Computed values

[HSE06@PBE] 2H-aluminum nitride: calculated band gap = 5.62 eV [expt.: band gap 6.2 eV (wurtzite, 298 K)]
[WC] ordered Zr₀.₅Ti₀.₅WSi₂ (Pm): calculated band gap = 0.00 eV
[HSE06@PBE] ZnIn2Se4 (I-4): calculated band gap = 1.80 eV [expt.: band gap 1.82 eV]
[LDA] ordered TiMoS₁.₅Se₂.₅ (P3m1), at the lattice parameters of W₂Mo₂S₃Se₅: calculated band gap = 0.00 eV
[revTPSS] zinc-blende gallium nitride: calculated band gap = 1.51 eV [expt.: band gap 3.23 eV (cubic, 300 K)]
[HSE06@PBE] lutetium fluoride (P-3m1), under 12 GPa pressure: calculated band gap = 10.13 eV
[LDA] ordered Hf₀.₂₅Zr₀.₇₅N (C2/m): calculated band gap = 0.00 eV
[GLLB-SC] Ba2TiSnO6 (P4/mmm), -2% biaxial strain in the (110) plane: calculated band gap = 3.84 eV